DFT results

tetragonal CuMnHf4 (P4/mmm, tetragonal)
functional: optB86b-vdW
remark: doubtful: it includes the strain energy of another functional's geometry
formation energy: -0.10 eV/atom

orthorhombic CoAg4 (Ibam, orthorhombic), +0.75% [100] uniaxial strain
functional: PBEsol
density of states within about 0.2 eV of the Fermi level: 0.717 states/eV per atom
spin polarisation near the Fermi level: -58.94 %
largest spin moment on one atom: 1.650 μB
energy relative to the unstrained cell: 0.152 meV/atom
uniaxial stress, positive in tension: 0.368 GPa

tetragonal Al6ScY (P4/mmm, tetragonal), lattice fixed to that of YScGa6
functional: PBEsol
density of states within about 0.2 eV of the Fermi level: 0.310 states/eV per atom

cubic W3ReO12 (Im-3m, cubic)
functional: PET-OMat-S (machine-learned potential)
bulk modulus: 221 GPa

Ag3Au3In2 (C2), +1% biaxial strain in the (001) plane
functional: PBEsol
remark: doubtful
density of states within about 0.4 eV of the Fermi level: 0.318 states/eV per atom
energy relative to the unstrained cell: 1.195 meV/atom

rhodplumsite (Pb2Rh3S2), (0001) in-plane biaxial strain of +1.6%, no out-of-plane cell relaxation
functional: optB88-vdW
density of states within about 0.2 eV of the Fermi level: 0.559 states/eV per atom
energy relative to the unstrained cell: 6.939 meV/atom
mean in-plane stress, positive in tension: 3.006 GPa

monoclinic Al3Ga2N5 (C2/m, monoclinic)
functional: PBEsol
formation energy: -0.88 eV/atom

monoclinic W8Ta2Al (C2/m, monoclinic)
functional: rev-vdW-DF2
density of states within about 0.4 eV of the Fermi level: 0.599 states/eV per atom

orthorhombic V2CrCN2 (Fmmm, orthorhombic), under biaxial strain of -0.5% in the (001) plane
functional: MACE-MPA-0 (machine-learned potential)
volume: 8.5 Å³/atom

orthorhombic V2NbGe6 (C222, orthorhombic), under biaxial strain of -1.5% in the (010) plane
functional: r2SCAN
volume: 14.7 Å³/atom

wolframite-type MgWO4 (P2/c), -1% uniaxial strain along [010]
functional: RS-DDH
calculated smallest direct gap: 5.609 eV
measured: MgWO4 (P2/c): optical gap = 4.17 eV (at an unstated temperature, by ultraviolet–visible spectroscopy, on a sample made by solid-state reaction)

RbYO2 (R-3m), +2.25% shear strain between [11-20] and [1-100]
functional: LDA
remark: doubtful
mean electron effective mass: 0.55 m_e

C9H5F3MoO3 (P1), at 4 GPa
functional: HSE06+D3(BJ)
calculated band gap: 4.24 eV

tetragonal In2Ca3O6 (I4/mmm, tetragonal)
functional: r2SCAN
formation energy: -2.40 eV/atom

orthorhombic W2Nb2CN2 (Imm2, orthorhombic)
functional: SevenNet-0 (machine-learned potential)
formation energy: -0.49 eV/atom

rhombohedral Zr2LaNaO6 (R3, rhombohedral), lattice fixed to that of NaLaTi2O6
functional: DD-r2SCANH
calculated smallest direct gap: 6.774 eV